Simulation summary

Task: estimate the DFT-r2SCAN result for InGa₄As₅ [I4̄m2].
Answer: D_calc 5.352 g cm⁻³, average distance from each atom to its closest neighbor 2.478 Å, cell parameter a 4.066 Å, lattice parameter c 28.84 Å and average distance from the As site to its 4 nearest neighbors 2.494 Å

Q: What does BLYP give for Cs₃Na₃P₂ [R3̄m]?
A: The volume is 42.4 Å³ per atom.

Q: What does DFT-PBEsol give for SnSi4O9 [C2]?
A: The orientationally averaged effective hole mass (harmonic average) is 2.831 m₀, the modulus of rigidity (Hill average) is 65.24 GPa, the E_VRH is 166.8 GPa, the Poisson's ratio (Voigt–Reuss–Hill average) is 0.278 and the polycrystalline P-wave velocity is 7.284 km s⁻¹.

Task: estimate the r²SCAN+rVV10 result for Sn₂TiS₃Se₃ [P3m1] (P = 0.5 GPa).
Answer: ΔV/V0 -1.687 %

Q: What does HISS+SOC give for rock-salt SnTe [Fm-3m] (+1% uniaxial strain along [110])?
A: The computed energy band gap is 0.00 eV.
Measurements on unstrained SnTe (NaCl type, Fm-3m) find a band gap of 0.3 eV.

Task: estimate the DFT-HSE06 result for Cu₃PSe₄ [P4̄3m] (under biaxial strain of -1% in the (001) plane).
Answer: volume 20.6 Å³ per atom
When unstrained Cu3PSe4 (Pmn21) is measured, the volume is 20.45 Å³/atom (diffraction).

Task: estimate the PET-OMat-S (machine-learned potential) result for delafossite PdCoO₂ (under uniaxial strain of +1.5% in the [0001] direction).
Answer: E_strain 3.294 meV/atom and uniaxial stress (tension positive) 6.691 GPa

Task: estimate the DFT-HSE06 result for VPdAl₂ [P4/mmm].
Answer: incompressibility 160 GPa